Computed values

We ran PBEsol+D3(BJ) on cubic SrF2 and found that its cell volume per atom is 15.7 Å3/atom. Experimentally, SrF2 (Fm-3m) has a volume of 15.54 Å³/atom (diffraction).

We ran PBE on HgCd2SSe2 in Imm2 and found that its cell volume per atom is 28.8 Å3/atom.

We ran PBE on Pt2BeGe in Fm-3m and found that its cell volume per atom is 13.9 Å3/atom.

We ran CHGNet 0.3.0 (machine-learned potential) on NiS in Fm-3m (under biaxial strain of -0.5% in the (001) plane) and found that its cell volume per atom is 13.0 Å3/atom. When unstrained NiS (R3m) is measured, the volume is 13.96 Å³/atom (diffraction).

We ran MACE-MPA-0 (machine-learned potential) on HfSiO4 in P-42_1m and found that its cell volume per atom is 10.1 Å3/atom. When HfSiO4 (I41/amd) is measured, the volume is 10.73 Å³/atom (diffraction).

When PtNiSi2 in Pmc2_1 (under biaxial strain of +3% in the (100) plane) is calculated with PBE, the cell volume per atom is 14.1 Å3/atom.

We ran GFN1-xTB (tight binding) on Co2NiSi6 in I4/mmm and found that its cell volume per atom is 14.0 Å3/atom.

We ran PBE on GeBiSbSe4 in I-4m2 and found that its cell volume per atom is 27.6 Å3/atom.

We ran PBE on MgNiFe4O8 in R3m and found that its cell volume per atom is 10.7 Å3/atom.

We ran SevenNet-0 (machine-learned potential) on MgZn2O3 in Imm2 (-2.4% uniaxial strain along [001]) and found that its cell volume per atom is 12.3 Å3/atom.

We ran MACE-MPA-0 (machine-learned potential) on Mn3Sn in P6_3/mmc (under biaxial strain of +0.5% in the (0001) plane) and found that its cell volume per atom is 14.0 Å3/atom.

When In3AlN4 in Pm is calculated with PET-OMat-S (machine-learned potential), the cell volume per atom is 14.6 Å3/atom.

We ran LDA on Na2ZnSe2 in Ibam and found that its cell volume per atom is 22.2 Å3/atom.

When TiSiO4 in P63mc (-0.5% biaxial strain in the (0001) plane) is calculated with rigid-ion Morse (force field), the cell volume per atom is 19.9 Å3/atom.

We ran PBEsol on ordered Ga0.25Al0.75As in Pmm2 and found that its cell volume per atom is 22.0 Å3/atom.

When NiB in P6_3/mmc (under biaxial strain of +1% in the (0001) plane) is calculated with RPBE, the cell volume per atom is 8.8 Å3/atom. In the lab, unstrained NiB (Cmcm) shows a volume of 8.02 Å³/atom (diffraction).

We ran PET-MAD-S 1.6 (machine-learned potential) on HfScN2 in P4/nmm and found that its cell volume per atom is 11.5 Å3/atom.

We ran PBE+D3(BJ) on Pt3S2Se4 in P-3m1 and found that its cell volume per atom is 18.9 Å3/atom.

We ran PET-OMat-S (machine-learned potential) on InAlPSb in R3m and found that its cell volume per atom is 28.0 Å3/atom.

We ran CHGNet 0.3.0 (machine-learned potential) on BaSrTi2O6 in P4/mmm and found that its cell volume per atom is 12.7 Å3/atom.

When Zn8S2Se3Te3 in Pm is calculated with PBEsol, the cell volume per atom is 23.5 Å3/atom.

When MgGeO3 in C2/m is calculated with PBEsol, the cell volume per atom is 10.1 Å3/atom. In experiments on MgGeO3 (C2/c), the volume is 10.88 Å³/atom (293 K, diffraction).

When Mo3Ti in Pm-3n is calculated with PBEsol, the cell volume per atom is 15.5 Å3/atom.

When ordered Ta0.5Nb0.5Co2 in R-3m is calculated with PBEsol, the cell volume per atom is 12.2 Å3/atom.